Computed values

Task: estimate the PBE result for beta-nickel monoaluminide.
Answer: C44 117.9 GPa, Voigt-Reuss-Hill Poisson ratio ν_VRH 0.308, polycrystalline longitudinal sound velocity 6.583 km/s, S-wave velocity of the polycrystalline material 3.467 km/s and Debye temperature from elastic constants 502.5 K
As measured, NiAl (Pm-3m) has a C44 of 112 GPa (B2, single crystal, 298 K) and a Poisson's ratio of 0.31 (CsCl type (B2)).

Task: estimate the PET-OMat-S (machine-learned potential) result for Co2PdSi6 (P-3m1).
Answer: C44 55.49 GPa

Q: What does PBEsol give for Li3Cd (Fm-3m)?
A: The C44 is 21.13 GPa and the Voigt-Reuss-Hill Poisson ratio ν_VRH is 0.334.

Q: What does PBEsol give for CuCaP (P-62m)?
A: The C44 is 60.93 GPa, the Voigt-Reuss-Hill Poisson ratio ν_VRH is 0.262, the polycrystalline longitudinal sound velocity is 5.787 km/s, the S-wave velocity of the polycrystalline material is 3.285 km/s and the Debye temperature from elastic constants is 424.2 K.

Q: What does PET-MAD-S 1.6+D3(BJ) (machine-learned potential) give for wurtzite HgTe (P63mc) (on the lattice of CdTe)?
A: The C44 is 10.17 GPa, the Voigt-Reuss-Hill Poisson ratio ν_VRH is 0.367, the polycrystalline longitudinal sound velocity is 2.800 km/s, the S-wave velocity of the polycrystalline material is 1.282 km/s and the Debye temperature from elastic constants is 132.1 K.
Experiment gives unstrained HgTe (F-43m) a Poisson's ratio of 0.344 (isotropic average of measured elastic constants), a longitudinal speed of sound of 2.76 km/s (298 K) and a Debye temperature of 141.5 K.

Q: What does LDA give for ordered Sn0.5Ge0.5 (P63mc)?
A: The C44 is 29.10 GPa, the Voigt-Reuss-Hill Poisson ratio ν_VRH is 0.235, the Vickers hardness HV from an empirical formula is 5.415 GPa, the polycrystalline longitudinal sound velocity is 4.215 km/s, the S-wave velocity of the polycrystalline material is 2.479 km/s and the Debye temperature from elastic constants is 271.9 K.

Q: What does PET-MAD-S 1.6 (machine-learned potential) give for ordered Hf0.5Ti0.5N (P-6m2)?
A: The C44 is 154.3 GPa, the Voigt-Reuss-Hill Poisson ratio ν_VRH is 0.182, the polycrystalline longitudinal sound velocity is 6.959 km/s, the S-wave velocity of the polycrystalline material is 4.337 km/s and the Debye temperature from elastic constants is 649.5 K.

Task: estimate the LDA result for α-aluminium fluoride (remark: doubtful: it relaxed to a cell whose proportions differ from the given one's by over 8%).
Answer: C44 104.7 GPa

Task: estimate the CHGNet 0.3.0 (machine-learned potential) result for wurtzite indium(III) arsenide.
Answer: C44 4.00 GPa, Voigt-Reuss-Hill Poisson ratio ν_VRH 0.426, Vickers hardness HV from an empirical formula 0.770 GPa, polycrystalline longitudinal sound velocity 2.728 km/s, S-wave velocity of the polycrystalline material 0.981 km/s and Debye temperature from elastic constants 107.1 K
In the lab, InAs (F-43m) shows a Poisson's ratio of 0.3, a microindentation hardness of 380 kgf/mm², or 3.73 GPa, a longitudinal speed of sound of 4.35 km/s, a transverse speed of sound of 2.35 km/s and a Debye temperature of 250 K.

Task: estimate the PBE result for In2GaPSb2 (P3m1).
Answer: C44 22.31 GPa, Voigt-Reuss-Hill Poisson ratio ν_VRH 0.270, Vickers hardness HV from an empirical formula 3.660 GPa, polycrystalline longitudinal sound velocity 3.869 km/s, S-wave velocity of the polycrystalline material 2.171 km/s and Debye temperature from elastic constants 229.3 K

Q: What does MACE-MPA-0 (machine-learned potential) give for InFe2GaO6 (P-3m1)?
A: The C44 is 70.08 GPa.

Q: What does EAM (force field) give for PdCo5 (P-6m2)?
A: The C44 is 55.12 GPa.